DFT (PBE) run on Ag2BaSiTe4 (I-42m, No. 121) finished: volume = 32.9 Å³ per atom
r2SCAN meta-GGA run on LuHfTaB6 (lutetium hafnium tantalum boride) (P6/mmm, No. 191) finished: formation energy = -0.92 eV per atom
r2SCAN+rVV10 run on BeB2 (F-43m) finished: formation energy = -0.01 eV per atom [measured: BeB2 (phase not stated): formation enthalpy -15.5 kcal/mol (298 K)]
r2SCAN+rVV10 run on Li2MnO2 (lithium manganese oxide) (C2, No. 5) finished: net magnetic moment = 0.00 μB per atom
r2SCAN meta-GGA run on Mn-Pd-Ga compound MnPdGa4 (F222, No. 22) finished: calculated band gap = 0.00 eV
r2SCAN meta-GGA run on Cs2HfSeS2 (Cmcm, No. 63) finished: volume = 34.6 Å³ per atom
r2SCAN+rVV10 run on Tl2PdI5Cl (Pc, No. 7) finished: density = 6.46 g/cm³, energy above competing phases = 12 meV/atom, cohesive energy = 2.49 eV/atom
r2SCAN meta-GGA run on La-Fe-Ni compound LaFe2Ni3 (Cmmm, No. 65) finished: largest atomic moment = 2.89 μB, magnetisation = 0.83 T, size of the spin polarisation at Fermi level = 57 %, lead of parallel spins over the best other order = 27 meV per magnetic atom
r2SCAN+rVV10 run on MgMnTe2 (magnesium manganese telluride) (Pnnm, No. 58) finished: net magnetic moment = 0.00 μB per atom
r2SCAN meta-GGA run on CsCr3O8 (cesium chromium oxide) (C2/m, No. 12) finished: formation energy = -2.08 eV per atom
r2SCAN+rVV10 run on TlAsSe2 (R-3m) finished: volume = 25.3 Å³ per atom [measured: TlAsSe2 (P21/c): volume 27.29 Å³/atom (293 K, diffraction)]
r2SCAN meta-GGA run on EuAl2H8 (europium aluminum hydride) (C2/m, No. 12) finished: volume = 12.2 Å³ per atom